Benchmark for C4H10N14O3 (P-1)

### Volume
| source | value | notes |
|---|---|---|
| r2SCAN+rVV10 | 8.89 Å³/atom | calculated |
| expt. | 9.37 Å³/atom | 236 K, diffraction |